First-principles data

PBEsol run on D024 Pd₃Hf (space group P6₃/mmc) finished: density of states N(E) averaged over approximately E_F ± 0.4 eV = 0.152 states/eV per atom
MACE-MPA-0+D3(BJ) (machine-learned potential) run on tetragonal ordered CaHf₀.₅Ti₀.₅O₃ (space group P4/mbm) finished: enthalpy of formation = -3.47 eV per atom
optB88-vdW+SOC run on tetragonal Ga₄Cu₃PdY₂ (space group P-4m2) finished: density of states N(E) averaged over approximately E_F ± 0.2 eV = 0.501 states/eV per atom
r2SCAN run on hexagonal AgCaAs (space group P-6m2) finished: volume = 23.0 Å^3/atom [lab value: AgCaAs (P-62m): volume = 21.32 Å³/atom (diffraction)]